formula, space group, functional, remark, average volume per atom [Å³ per atom], experiment
orthorhombic silicon disulfide, -, AM05, it relaxed far from the starting structure, 73.2, volume = 24.96 Å³/atom (diffraction)
rutile TiO2, P42/mnm, r2SCAN+D4, -, 10.3, volume = 10.41 Å³/atom (diffraction)
Tl₂SnS₃, C2/m, BLYP, -, 34.8, volume = 27.15 Å³/atom (diffraction)
barium manganese arsenide (BaMn₂As₂), I4/mmm, r2SCAN+rVV10, -, 22.9, -
potassium trihydrogen selenite (KH₃Se₂O₆), Pbcn, LAK, -, 13.1, -
Li₂ZnGe, F4̄3m, rVV10, -, 15.0, volume = 14.28 Å³/atom (diffraction)
Pt5Se4, P21/c, rVV10, -, 20.0, volume = 18.35 Å³/atom (diffraction)
Dy₄GaSbS₉, Aea2, r2SCAN+D4, -, 21.6, "volume = 21.73 Å³/atom (293 K, diffraction)"
InAlP₂, I4̄2d, AM05, -, 22.8, -
VAu₂, Cmcm, rVV10, -, 17.2, volume = 15.93 Å³/atom (diffraction)
terbium vanadate (TbVO₄), I4₁/amd, HSEsol, -, 13.1, volume = 13.58 Å³/atom (diffraction)
hcp Hf, P63/mmc, optB88-vdW, -, 22.1, volume = 22.35 Å³/atom (diffraction)
manganese(III) oxide (Mn₂O₃), Pbca, PBE0, -, 10.4, volume = 10.44 Å³/atom (diffraction)
cesium tin(IV) iodide (Cs₂SnI₆), Fm3̄m, hybrid DFT (HSE06), -, 47.4, "volume = 43.67 Å³/atom (293 K, diffraction)"
FeSi-type osmium monosilicide, P2₁3, BLYP, -, 14.7, volume = 13.22 Å³/atom (diffraction)
B2 HfRu, Pm3̄m, HSE06+D3, -, 16.2, volume = 16.90 Å³/atom (diffraction)